At the GW (G0W0 from HSE06) level, Cl$_{2}$FOP [No. 14] shows a computed smallest direct gap of 9.450 eV.
At the r2SCAN+D4 level, BaLaCuO4 [I4mm] shows a density of states within about 0.2 eV of the Fermi level of 0.268 states/eV per atom.
According to vdW-DF3-opt2, Pd$_{2}$Cu$_{2}$InSn intermetallic [No. 107] (remark: doubtful: it includes the strain energy of another functional's geometry) has an energy of formation of -0.24 eV/atom.
Measurements on InP (F-43m) find a thermal conductivity of 70 W/(m K) (cubic). According to r²SCAN, zincblende indium phosphide has a mean lattice thermal conductivity at 300 K of 76.69 W/(m K) and a mean lattice thermal conductivity at 300 K with a single isotope of each element of 77.53 W/(m K).
According to r²SCAN, YPdZnGe2 [I-4m2] (remark: without LO-TO splitting) has a top optical phonon of 273 cm-1.
According to SevenNet-0 (machine-learned potential), Fe2Ni2Al [R-3m] (remark: without LO-TO splitting) has a top optical phonon of 350 cm-1.
At the EV93 level, As$_{2}$Bi$_{4}$Ga$_{3}$In$_{3}$ [No. 25] (on the lattice of In3Ga3As2Sb4) shows a computed band gap of 0.00 eV.
According to r²SCAN, Hg$_{5}$STe$_{4}$ [No. 160] has a lowest optical phonon at the zone centre (negative if imaginary) of 13.15 cm⁻¹.
At the rev-vdW-DF2 level, Ba$_{2}$FN [No. 166] (at 6 GPa) shows a computed band gap of 0.69 eV.
According to HSE06, IrGe$_{2}$ (iridium germanide) [No. 58] has a density of states within about 0.2 eV of the Fermi level of 0.291 states/eV per atom.
At the r²SCAN level, SrLaAg$_{2}$Ga$_{2}$ intermetallic [No. 164] shows a density of states within about 0.2 eV of the Fermi level of 0.893 states/eV per atom.
According to evGW0@PBEsol, K$_{2}$PtS$_{2}$ (potassium platinum sulfide) [No. 36] has a computed smallest direct gap of 3.243 eV.
According to PET-OMat-S (machine-learned potential), CdSn$_{3}$S$_{4}$ (cadmium tin sulfide) [No. 123] (remark: without LO-TO splitting) has a top optical phonon of 230 cm-1.
At the PBE0 level, AlB$_{2}$N$_{3}$ [No. 8] (-1% uniaxial strain along [100]) shows a computed smallest direct gap of 5.376 eV.
In experiments on unstrained Y2O3 (Ia-3), the refractive index is 1.92 (at 589 nm). At the HSE06+BSE level, A-type Y2O3 [P-3m1] (+2.4% biaxial strain in the (0001) plane, other dimensions held) shows a refractive index at 589 nm with excitons of 2.170.
At the HSE06 level, ZrCoSi$_{2}$ (zirconium cobalt silicide) [No. 166] shows a bulk modulus of 179 GPa.
As measured, GaAl2N3 (alloy, P63mc) has a band gap of 4.87 eV (film, optical transmittance and reflectance). According to PBEsol+D3, GaAl$_{2}$N$_{3}$ (gallium aluminum nitride) [No. 156] (-2% uniaxial strain along [0001]) has a computed smallest direct gap of 3.268 eV.
According to PBEsol, HfPd2 [I4/mmm] has a density of states within about 0.2 eV of the Fermi level of 0.607 states/eV per atom, a mean Fermi velocity of 4.297 10⁵ m/s, a Drude plasma energy (mean over directions) of 4.902 eV, a Drude plasma energy (in the basal plane) of 5.374 eV, a Drude plasma energy (along c) of 3.788 eV and a resistivity times mean free path, ρλ (mean over directions) of 10.71 10⁻¹⁶ Ω m².
At the optB88-vdW level, Ti5Mo [P-1] shows a density of states within about 0.2 eV of the Fermi level of 1.279 states/eV per atom.
According to LDA, AgBS2 [P21] has an energy of formation of -0.29 eV/atom.
According to r2SCAN+D4, AuAlS$_{2}$ (gold aluminum sulfide) [No. 194] has a lowest optical phonon at the zone centre (negative if imaginary) of 33.09 cm⁻¹, a mean electronic relative permittivity of 7.100, a long-wavelength refractive index (mean over directions) of 2.664 and a birefringence (extraordinary less ordinary index) of 0.354.
At the r²SCAN level, Hf4C2SiSn [P-6m2] shows a density of states within about 0.2 eV of the Fermi level of 0.299 states/eV per atom.
At the HSE06 level, BaYO2Cl [P4mm] shows a computed band gap of 4.78 eV.
As measured, CaO (Fm-3m) has a volume of 13.97 Å³/atom (293 K, diffraction). At the r²SCAN level, CaO [Cmcm] shows a volume of 14.9 Å³/atom.